First-principles data

## Li2MgSnSe2Te2 (C2, monoclinic)
PET-OMat-S (machine-learned potential) results
isotropic shear modulus μ (Hill approximation): 12.43 GPa
Young's modulus (Voigt–Reuss–Hill average): 32.47 GPa
polycrystalline Poisson's ratio ν (Hill average): 0.306
longitudinal acoustic velocity (polycrystalline average): 3.333 km/s
transverse elastic wave velocity in the polycrystal: 1.761 km/s
elastic-constant Debye temperature T_D: 189.6 K

## AgTlTe (Cmcm, orthorhombic)
PET-OMat-S (machine-learned potential) results
remark: doubtful: it relaxed to a cell whose proportions differ from the given one's by over 8%; without LO-TO splitting
highest Γ-point phonon frequency: 105 cm-1

## MgSnBr6 (R-3)
evGW@r2SCAN results
calculated energy band gap: 3.51 eV

## K2ScInI4Br2 (P-1, triclinic)
DFT-r2SCAN results
static relative permittivity: 13.2

## HfPt2Au (I4/mmm)
DFT-HSE06 results
elastic-constant Debye temperature T_D: 289.5 K

## magnesium gallium selenide (I-42m, tetragonal)
DFT-PBEsol results
CBM effective mass: 0.13 m₀

## ordered LaP0.75Sb0.25 (Cmmm, orthorhombic)
rVV10+U results
DOS within ~0.2 eV of E_F: 0.115 states/eV per atom

## GeBiTe3 (R-3, rhombohedral), +4.5% [1-100] uniaxial strain
rVV10 results
strain energy: 7.485 meV/atom
uniaxial stress σ (positive in tension): 1.526 GPa

## ScGaO3 (R32, rhombohedral)
PET-MAD-S 1.6 (machine-learned potential) results
remark: without LO-TO splitting
highest Γ-point phonon frequency: 658 cm-1

## YBS3 (C2/m, monoclinic)
DFT-r2SCAN results
avg. NN distance at the Y site (8 neighbors): 2.882 Å

## Mg2Zn5Se2Te5 (R3m, rhombohedral)
SevenNet-0 (machine-learned potential) results
isotropic shear modulus μ (Hill approximation): 15.86 GPa
Young's modulus (Voigt–Reuss–Hill average): 42.36 GPa
single-crystal elastic constant C11: 67.35 GPa
single-crystal elastic constant C12: 31.62 GPa
single-crystal elastic constant C13: 28.45 GPa
single-crystal elastic constant C33: 74.46 GPa

## SrAgIn (Imm2)
DFT-r2SCAN results
volume per atom: 27.6 Å^3/atom

## Sc2InAl3N6 (Pm, monoclinic)
DFT-PBEsol results
average high-frequency dielectric constant: 7.852
polarization-averaged long-wavelength refractive index: 2.802

## Rb4AuHCl2 (P2/m, monoclinic)
DFT-PBEsol results
CBM effective mass: 0.46 m₀

## KRhF6 (R-3, rhombohedral)
DFT-r2SCAN results
average nearest-neighbor distance: 1.972 Å
c-axis length: 15.43 Å
measured: c = 7.36 Å (powder XRD)

## SrCu2Ge2 (I4/mmm)
DFT-HSE06 results
DOS within ~0.2 eV of E_F: 0.270 states/eV per atom

## distrontium cuprate (Immm, orthorhombic), (001) in-plane biaxial strain of +2.4%, no out-of-plane cell relaxation
DFT-r2SCAN results
lowest zone-centre optic mode frequency (negative when imaginary): 113.3 cm-1

## CaSn2Sb (P4/mmm), -4.5% biaxial strain in the (001) plane
DFT-PBEsol results
remark: without LO-TO splitting
highest Γ-point phonon frequency: 211 cm-1

## NiZnGa (Amm2, orthorhombic)
PBEsol+DMFT results
maximum long-time d-shell magnetic moment in the paramagnetic phase: 0.041 μB
maximum instantaneous local moment of a d shell: 0.945 μB
quasi-particle mass in units of the bare band mass: 1.139

## HgZn3TeSe3 (Pm, monoclinic)
Stillinger-Weber (force field) results
remark: without LO-TO splitting
highest Γ-point phonon frequency: 320 cm-1

## Ca2BeN2 (I4/mmm)
DFT-r2SCAN results
volume per atom: 14.5 Å^3/atom

## HfV3P2 (I4mm, tetragonal), biaxially strained by +0.75% in the (110) plane
PET-OMAD-S (machine-learned potential) results
strain energy: 1.958 meV/atom
average in-plane stress (σ_xx + σ_yy)/2 (tensile > 0): 3.042 GPa

## La2PtCu (Amm2, orthorhombic)
DFT-HSE06 results
volume per atom: 25.6 Å^3/atom

## CdPb3Te4 (Pmm2, orthorhombic)
DFT (LDA) results
remark: doubtful: it includes the strain energy of another functional's geometry
formation energy: -0.29 eV atom⁻¹